Measurements on ZrRh3 (Pm-3m) find a Debye temperature of 436 K (calorimetric). At the PBE+D3 level, L12 ZrRh3 (space group Pm-3m) shows a longitudinal speed of sound of 6.00 km/s, a transverse speed of sound of 3.36 km/s and a Debye temperature of 448 K.
At the BLYP level, YNiAl<sub>2</sub> (space group Cmcm) shows a lattice constant a of 4.081 Å, a lattice constant b of 10.493 Å and a lattice constant c of 6.928 Å.
Experiment gives YbS (Fm-3m) a volume of 22.87 Å³/atom (diffraction). At the r2SCAN+D3 level, rock salt ytterbium monosulfide (space group Fm-3m) shows a volume of 21 Å³/atom.
In the lab, Co2MnSi (Fm-3m) shows a saturation moment per atom of 1.27 μB. According to PBE0, L21 Co<sub>2</sub>MnSi has a magnetic moment of 1.3 μB/atom.
When BaSnO3 (Pm-3m) is measured, the band gap is 3.1 eV (perovskite). At the vdW-DF2 level, cubic BaSnO3 (space group Pm-3m) shows a calculated band gap of 0.0 eV.
In experiments on V3Ge (Pm-3n), the C11 is 291.4 GPa (A15, single crystal, 298 K) and the C12 is 108.2 GPa (A15, single crystal, 298 K). According to r2SCAN+rVV10, A15 V3Ge (space group Pm-3n) has an isotropic shear modulus of 67.7 GPa, an isotropic Young's modulus of 183 GPa, an isotropic Poisson's ratio of 0.349, an elastic constant C11 of 302 GPa, an elastic constant C12 of 151 GPa and an elastic constant C13 of 151 GPa.
As measured, LiBaF3 (Pm-3m) has a refractive index of 1.544 (powder, at 589 nm, grain immersion). According to LDA, LiBaF3 (space group Pm-3m) (remark: of the electrons alone, at long wavelengths) has a refractive index of 1.65 and a birefringence of 0.000.
In experiments on Al2O3 (R-3c), the band gap is 8.8 eV (α, direct). According to SCAN, α-alumina has a calculated band gap of 7.2 eV.
At the AM05 level, MoPt2-type VPt<sub>2</sub> (space group Immm) shows a magnetic moment of 0.0 μB/atom.
Measurements on VIr (Cmmm) find a volume of 13.67 Å³/atom (diffraction). According to r2SCAN+D3, α-VIr (space group Cmmm) has a volume of 13 Å³/atom.
According to AM05, Ti4Ni2O (space group Fd-3m) has an elastic constant C33 of 278 GPa, an elastic constant C44 of 77.7 GPa and an elastic constant C66 of 77.7 GPa.
Experimentally, YFe3 (R-3m) has a net moment of 1.22 μB/atom (at a low temperature). According to PBEsol, YFe3 (space group R-3m) has a magnetic moment of 1.2 μB/atom.
When SrTa2O6 (Pnma) is measured, the band gap is 4.4 eV (orthorhombic). At the r2SCAN with spin-orbit coupling level, α-strontium metatantalate (using the r²SCAN-relaxed structure) shows a calculated least direct gap of 3.80 eV.
Experimentally, PbTe (Fm-3m) has a cohesive energy of 465 kJ/mol (heats of formation). According to r2SCAN, rock-salt PbTe (space group Fm-3m) has a cohesive energy of 3.04 eV per atom.
Experimentally, ScCo2 (Fd-3m) has a formation enthalpy of -97.5 kJ/mol (give or take 0.022, by direct synthesis calorimetry). According to revPBE, C15 ScCo<sub>2</sub> has a formation energy of -0.3 eV/atom.
When Ca (Fm-3m) is measured, the bulk modulus is 17.6 GPa. At the r2SCAN+rVV10 level, fcc Ca (space group Fm-3m) shows a bulk modulus of 18 GPa.
According to revPBE+D3, cesium tellurium iodide (Cs<sub>2</sub>TeI<sub>6</sub>) (space group Fm-3m) has a volume of 45 Å³/atom.
In experiments on Bi2O2(SeO3) (Aem2), the formation enthalpy is -902.5 kJ/mol (polycrystal, 298.15 K, solution calorimetry). According to revPBE, α-Bi<sub>2</sub>O<sub>2</sub>(SeO<sub>3</sub>) has a formation energy of -1.0 eV/atom.
Measurements on ThC (Fm-3m) find a = 5.34 Å (fcc). According to PBE, rock-salt ThC (space group Fm-3m) has a lattice constant a of 5.348 Å.
Experiment gives ZrSe3 (P21/m) an optical gap of 1.2 eV (ZrSe3 type, optical absorption). At the PBEsol-1/2 level, ZrSe3 (space group P21/m) (on the r2SCAN+rVV10 structure) shows a calculated band gap of 0.6 eV.
In experiments on GaSb (F-43m), the bulk modulus is 57 GPa. At the r2SCAN+D3 level, cubic gallium antimonide shows a bulk modulus of 56 GPa.
In experiments on TlCr5Se8 (C2/m), the volume is 20.76 Å³/atom (diffraction). At the OFR2 level, pseudo-hollandite TlCr<sub>5</sub>Se<sub>8</sub> shows a volume of 20 Å³/atom.
Measurements on MgCO3 (R-3c) find a static permittivity of 8.1 (291 K, at 0.2 MHz). At the B3LYP level, magnesite (MgCO3) (space group R-3c) shows a static dielectric constant of 7.
In experiments on Cs2Hg3S4 (Ibam), the band gap is 2.8 eV. According to PBEsol-1/2, Cs<sub>2</sub>Hg<sub>3</sub>S<sub>4</sub> (space group Ibam) (at the r2SCAN+rVV10 geometry) has a calculated band gap of 2.8 eV.